First-principles data

Crystal & Space group & System & Theory & Remark & Result & expt. \\
\hline
ScCs$_{3}$Se$_{3}$ & #12 & - & hybrid DFT (HSE06) & - & theoretical smallest direct band-gap energy E$_{g}$,dir 3.22 eV; theoretical fundamental gap including spin–orbit effects 3.15 eV & - \\
Sn$_{15}$Rh$_{8}$Nd$_{5}$ & #6 & - & DFT (r2SCAN) & - & ρ 9.07 g/cm^3; decomposition energy (negative if stable) -2 meV atom⁻¹; total density of states (TDOS) at E$_{F}$ 0.29 per eV per atom & - \\
NaAsO2NH & R-3 & - & DFT (r2SCAN) & - & volume per atom 12.7 Å^3/atom & - \\
half-Heusler SnPdZr & - & - & the study of doping limits (r2SCAN, against HSE06's band edges) & - & n-type Fermi-level pinning position below the conduction band edge -0.80 eV; p-type dopability limit above the valence band edge -0.55 eV & - \\
Zn$_{2}$GeTe$_{4}$ & #82 & - & HSE06+D3 & - & volume per atom 28.4 Å^3/atom & - \\
Na2W2O7 & Cmc21 & - & r2SCAN+rVV10 & - & ρ 6.43 g/cm^3; decomposition energy (negative if stable) -2 meV atom⁻¹; cohesive energy 5.90 eV/atom & - \\
TiCoRuAl & F-43m & (110) surface, no spin & DFT (r2SCAN) & - & E$_{surf}$ 2.78 J m-2 & - \\
W$_{3}$Ta & #71 & (1 1 4) surface plane & DFT (r2SCAN) & - & WF 4.38 eV & - \\
Hg8Zn3MnTe12 & P1 & - & r2SCAN+rVV10 & - & bulk modulus K 45 GPa & - \\
W$_{7}$Ta$_{24}$Zr & #225 & - & DFT (r2SCAN) & - & E$_{f}$ -0.01 eV/atom & - \\
La3PbSn6 & Cmmm & interstitial Cl & DFT (r2SCAN) & with one Sn atom pushed out of its site, with the framework broken & single-atom chlorine binding energy in the host 1.13 eV & - \\
B4 zinc(II) oxide & - & - & PBEsol with ACBN0's U's & - & ⟨U_p⟩ (ACBN0, most electronegative anion) 6.1 eV & - \\
SnAlMo$_{3}$Nb$_{3}$ & #146 & - & DFT (r2SCAN) & - & E$_{f}$ -0.21 eV/atom & - \\
Mn$_{2}$B$_{3}$ & #63 & - & DFT (r2SCAN) & - & bulk modulus K 171 GPa & - \\
NaAsF6 & Fm-3m & (100) surface & r2SCAN+rVV10 & - & electron affinity χ from a semilocal functional 3.75 eV; ionisation potential from a semi-local functional 10.24 eV & - \\
TaScGe & #129 & - & DFT (r2SCAN) & - & ρ 8.72 g/cm^3; decomposition energy (negative if stable) -8 meV atom⁻¹; cohesive energy 5.96 eV/atom; total density of states (TDOS) at E$_{F}$ 0.45 per eV per atom & - \\
Chevrel-phase Mo$_{6}$HgSe$_{8}$ & - & - & DFT (r2SCAN) & the magnetic order is undecided & net magnetic moment μ 0.11 Bohr magnetons per atom & - \\
Ni7Pt & Fm-3m & (100) surface & DFT (r2SCAN) & - & E$_{surf}$ 2.43 J m-2 & - \\
Cu$_{3}$MgSc$_{2}$ & #123 & - & DFT (r2SCAN) & - & volume per atom 16.5 Å^3/atom & - \\
orthorhombic NGO & - & - & DD-r2SCANH & 4f levels left out & DD-r²SCANH direct–fundamental gap difference E$_{g}$,dir − E$_{g}$ 0.07 eV & - \\
Ti3Cu3O & Fd-3m & - & DFT (r2SCAN) & - & E$_{f}$ -0.91 eV/atom & - \\
Sc$_{2}$Pt$_{2}$O$_{7}$ & #227 & - & hybrid DFT (HSE06) & - & volume per atom 10.8 Å^3/atom & - \\
In$_{2}$Li$_{7}$ & #164 & - & DFT (r2SCAN) & - & ρ 2.79 g/cm^3; decomposition energy (negative if stable) 8 meV atom⁻¹; cohesive energy 2.02 eV/atom; total density of states (TDOS) at E$_{F}$ 0.45 per eV per atom & - \\
manganese chromite (MnCr$_{2}$O$_{4}$) & #227 & - & hybrid DFT (HSE06) & - & maximum local moment m$_{max}$ 4.04 μB; saturation magnetic polarisation J$_{s}$ 0.31 T; magnetic energy difference ΔE = E$_{other}$ − E$_{FM}$ (lowest-energy other order) -36 meV per magnetic atom & saturation moment per atom = 0.1714 μB (net low-temperature moment based on neutron diffraction) \\